DFT results

tetragonal Al4Cu3Ru in P4/mmm | PBEsol (remark: without LO-TO splitting) | highest zone-center phonon frequency 415 cm⁻¹
monoclinic CuAuRb2Se2 in C2/m, cell parameters taken from Cs2AuCuSe2 | PBEsol (remark: without LO-TO splitting) | highest zone-center phonon frequency 308 cm⁻¹
rhombohedral In2O3 in R-3, shear strain of +0.75% between the [11-20] and [1-100] directions | PBEsol (remark: without LO-TO splitting) | highest zone-center phonon frequency 588 cm⁻¹ [experimental value: In2O3 (Ia-3): highest zone-centre phonon = 636 cm⁻¹ (at 10 K, by Raman spectroscopy, on a single crystal)]
trigonal Au2LaSrP2 in P-3m1, -2.4% [11-20] uniaxial strain | HSE06 (remark: without LO-TO splitting) | highest zone-center phonon frequency 267 cm⁻¹
Y6NbSe12 in R-3 | r²SCAN (remark: without LO-TO splitting) | highest zone-center phonon frequency 235 cm⁻¹
tetragonal Zn2Au5Ag in I4/mmm | r²SCAN (remark: without LO-TO splitting) | highest zone-center phonon frequency 179 cm⁻¹
rhombohedral CdMgO2 in R3m | MACE-MPA-0 (machine-learned potential) (remark: without LO-TO splitting) | highest zone-center phonon frequency 532 cm⁻¹
cubic Mo4ZrHf in F-43m | r²SCAN (remark: without LO-TO splitting) | highest zone-center phonon frequency 327 cm⁻¹
tetragonal Ga2CdGeAs4 in I-42m | MACE-MPA-0 (machine-learned potential) (remark: without LO-TO splitting) | highest zone-center phonon frequency 238 cm⁻¹
rhombohedral InGdO3 in R-3c | r²SCAN (remark: without LO-TO splitting) | highest zone-center phonon frequency 651 cm⁻¹ [experimental value: InGdO3 (P63cm): highest zone-centre phonon = 607 cm⁻¹ (powder, Raman scattering)]
orthorhombic Hg2Be2STe3 in Pmm2, -1% (001) biaxial strain | HSE06 (remark: without LO-TO splitting) | highest zone-center phonon frequency 503 cm⁻¹
Ra3CaO4 in Cmmm | optPBE-vdW (remark: without LO-TO splitting) | highest zone-center phonon frequency 413 cm⁻¹
rhombohedral GaCuPdLa in R3m | MACE-MPA-0 (machine-learned potential) (remark: without LO-TO splitting) | highest zone-center phonon frequency 188 cm⁻¹
cubic PdAuSb in P213 | PBEsol (remark: without LO-TO splitting) | highest zone-center phonon frequency 193 cm⁻¹
NiAs-type SnPt in P63/mmc | HSE06 (remark: without LO-TO splitting) | highest zone-center phonon frequency 194 cm⁻¹
rhombohedral BiBaO3, +0.8% [0001] uniaxial strain | PET-OMat-S (machine-learned potential) (remark: without LO-TO splitting) | highest zone-center phonon frequency 459 cm⁻¹ [experimental value: unstrained BiBaO3 (monoclinic distorted perovskite, C2/m): highest zone-centre phonon = 570 cm⁻¹ (Raman scattering)]
rhombohedral Sn3Cd5Se8 in R-3m, +3% (0001) biaxial strain | r²SCAN (remark: without LO-TO splitting) | highest zone-center phonon frequency 149 cm⁻¹
monoclinic Nb2Ta2V in C2/m | HSE06 (remark: without LO-TO splitting) | highest zone-center phonon frequency 226 cm⁻¹
monoclinic ZrCaSi2O7 in C2 | r²SCAN+D3(BJ) (remark: without LO-TO splitting) | highest zone-center phonon frequency 1045 cm⁻¹
Na4BrCl3 in Amm2 | PBEsol (remark: without LO-TO splitting) | highest zone-center phonon frequency 209 cm⁻¹
tetragonal Ga2SrB2N in I4/mmm, at 5 gigapascals | r²SCAN (remark: without LO-TO splitting) | highest zone-center phonon frequency 1321 cm⁻¹
rhombohedral Ba2BN2Br in R-3m | r²SCAN (remark: without LO-TO splitting) | highest zone-center phonon frequency 1737 cm⁻¹
SrNiSi in P4/nmm, +0.5% biaxial strain in the (001) plane | PBEsol (remark: without LO-TO splitting) | highest zone-center phonon frequency 357 cm⁻¹
Ni2Ag3 in R-3m | MACE-MPA-0 (machine-learned potential) (remark: without LO-TO splitting) | highest zone-center phonon frequency 202 cm⁻¹
tetragonal SnCs2ClBr5 in I4mm, cell parameters taken from Cs2GeClBr5 | HSE06 (remark: without LO-TO splitting) | highest zone-center phonon frequency 278 cm⁻¹
tetragonal CaCo2SiGa in I4mm, cell parameters taken from CaCo2SiSb | PBEsol (remark: without LO-TO splitting) | highest zone-center phonon frequency 391 cm⁻¹
Zr2N in I41/amd | r²SCAN (remark: without LO-TO splitting) | highest zone-center phonon frequency 516 cm⁻¹
HfTaCu in P4/nmm | PBEsol (remark: without LO-TO splitting) | highest zone-center phonon frequency 169 cm⁻¹
trigonal Cd2Pb4Se5Te in P-3m1, +1.5% (0001) biaxial strain | PET-MAD-S 1.6 (machine-learned potential) (remark: without LO-TO splitting) | highest zone-center phonon frequency 150 cm⁻¹
tetragonal WSiO4 in I41md, cell parameters taken from RuWO4 | PBEsol (remark: without LO-TO splitting) | highest zone-center phonon frequency 665 cm⁻¹
rhombohedral Ga2In2AsP3 in R3m | PBEsol (remark: without LO-TO splitting) | highest zone-center phonon frequency 458 cm⁻¹
tetragonal ScSb2 in I4/mcm | HSEsol (remark: without LO-TO splitting) | highest zone-center phonon frequency 271 cm⁻¹